HSE06 hybrid DFT gives ZnVAlO4 (No. 74) a largest local magnetic moment (spin contribution) of 1.652 μB.
PBEsol+SOC predicts that CaFe2S4 (No. 87) has a largest local magnetic moment (spin contribution) of 3.080 μB and a maximum on-site orbital magnetic moment (absolute value) of 0.044 μB.
PBEsol+SOC predicts that CuSnF6 (No. 2) has a largest local magnetic moment (spin contribution) of 0.745 μB and a maximum on-site orbital magnetic moment (absolute value) of 0.106 μB.
B3LYP gives Ba2OsBiO6 (No. 148) (-0.75% uniaxial strain parallel to [1-100]) (remark: not the ground state) a largest local magnetic moment (spin contribution) of 1.687 μB.
LAK predicts that Cu2NiSiO4 (No. 10) (+0.8% uniaxial strain parallel to [001]) has a largest local magnetic moment (spin contribution) of 1.648 μB.
r2SCAN meta-GGA gives SbCoF6 (No. 148) a largest local magnetic moment (spin contribution) of 2.744 μB.
DFT-LDA predicts that SrRuTeO6 (No. 149) has a largest local magnetic moment (spin contribution) of 1.399 μB.
r2SCAN meta-GGA gives PbRuTeO6 (No. 149) (under biaxial strain of +2% in the (0001) plane, other dimensions fixed) a largest local magnetic moment (spin contribution) of 1.296 μB, a strain energy per atom of 12.17 meV per atom and an average in-plane stress (tensile positive) of 6.583 GPa.
PBEsol+SOC predicts that MnTe (manganese monotelluride) (No. 36) (+1.6% uniaxial strain parallel to [100]) has a largest local magnetic moment (spin contribution) of 4.030 μB and a maximum on-site orbital magnetic moment (absolute value) of 0.036 μB. Experiment gives unstrained MnTe (NiAs type, P63/mmc) an ordered moment of 5 μB (for Mn).
HSE06+D3(BJ) gives ScV3O4Cl4 (No. 42) a largest local magnetic moment (spin contribution) of 1.657 μB.
DFT-LDA predicts that CrO2 (chromium(IV) oxide) (No. 225) (in the unit cell of WO2) has a largest local magnetic moment (spin contribution) of 2.113 μB.
r2SCAN meta-GGA gives Na3CrH6 (R-3) a largest local magnetic moment (spin contribution) of 2.290 μB.
HSE06 hybrid DFT gives LiMnO2 (lithium manganese dioxide) (No. 13) a largest local magnetic moment (spin contribution) of 3.406 μB. When LiMnO2 (Pmmn) is measured, the ordered moment is 3.69 μB (for Mn, 11 K, neutron powder diffraction).
optB88-vdW+U predicts that MnPtSe4 (No. 2) has a largest local magnetic moment (spin contribution) of 3.867 μB.
HSE06 hybrid DFT gives AgMnInTe3 (P1) (-3% biaxial strain in the (100) plane) a largest local magnetic moment (spin contribution) of 4.442 μB.
r2SCAN meta-GGA gives BaCrF6 (No. 166) (biaxially strained by +0.5% in the (0001) plane) a largest local magnetic moment (spin contribution) of 1.783 μB, a strain energy per atom of 0.322 meV per atom and an average in-plane stress (tensile positive) of 0.645 GPa.
HSE06 hybrid DFT gives Na3Eu2BiS6 (C2/m) a largest local magnetic moment (spin contribution) of 6.122 μB and a NaEuS2–NaBiS2 mixing energy (R-3m endmembers as reference) of -2.711 meV per atom.
HISS predicts that TmBi2O4Br (No. 123) (biaxially strained by -1.5% in the (001) plane) (remark: doubtful: the run may have ended in a false, metastable or unconverged electronic or spin state) has a largest local magnetic moment (spin contribution) of 1.948 μB.
DFT (PBEsol) predicts that Zr2Co2Ag (No. 12) (remark: doubtful: two programs disagree under PBEsol) has a largest local magnetic moment (spin contribution) of 0.226 μB.
PBEsol+SOC gives RbCrS2 (R3m) a largest local magnetic moment (spin contribution) of 2.951 μB and a maximum on-site orbital magnetic moment (absolute value) of 0.023 μB.
TM predicts that BaSrCrTaO6 (No. 216) (remark: not the ground state) has a largest local magnetic moment (spin contribution) of 2.690 μB.
PBE0 predicts that Cd2MnS3 (No. 186) (biaxially strained by +1% in the (11-20) plane) (remark: not the ground state) has a largest local magnetic moment (spin contribution) of 4.532 μB.
r²SCAN+SOC predicts that Sc2CrAuC (No. 123) (pressurized to 4 GPa) (remark: doubtful: differences from other cells or methods may come from unequal k-meshes, smearings or other settings) has a largest local magnetic moment (spin contribution) of 2.770 μB.
M08-HX predicts that Zn5NiO6 (No. 12) has a largest local magnetic moment (spin contribution) of 1.775 μB.